First-principles data

HSE06 predicts that tetragonal Rh3Ga2Al in P4/mmm, #123 (lattice fixed to that of Co3Ga2Al) (remark: without LO-TO splitting) has a top zone-centre optical mode of 466 cm^-1. r2SCAN+D3(BJ) predicts that monoclinic HfTiS3Se in Cm, #8 (remark: without LO-TO splitting) has a top zone-centre optical mode of 352 cm^-1. PET-MAD-S 1.6+D3(BJ) (machine-learned potential) predicts that orthorhombic PbHg2ZnTe2S2 in Pmm2, #25 has a highest zone-center phonon frequency of the computed cell of 248.9 cm^-1. DD-r2SCANH predicts that Ga2Se5 in I4/m has a calculated electronic band gap of 2.42 eV. r2SCAN predicts that Cu2GeO2 in C2/c has an E_f of -0.75 eV per atom. r2SCAN predicts that trigonal Ti3V3C4Si2 in P3m1, #156 has an E_f of -0.78 eV per atom. PBEsol gives rhombohedral Ga2SbSe in R-3m, #166 a frequency of the lowest Γ-point optical mode (negative values denote imaginary frequencies) of 76.84 cm^-1. r2SCAN predicts that HfNbCN in P4/mmm has an E_f of -1.33 eV per atom. r2SCAN gives Heusler HfCu2Al in Fm-3m, #225 an E_f of -0.36 eV per atom. r2SCAN gives zinc-blende ZnSe (+1% strain applied along the [110] axis) a calculated electronic band gap of 1.83 eV. Experimentally, unstrained ZnSe (F-43m) has a band gap of 2.82 eV. SevenNet-l3i5 (machine-learned potential) predicts that tetragonal PtIrAl2 in I-4m2, #119 (remark: without LO-TO splitting) has a top zone-centre optical mode of 295 cm^-1. MACE-MPA-0 (machine-learned potential) predicts that Rb4HCl3 in Cmmm has an E_f of -1.58 eV per atom.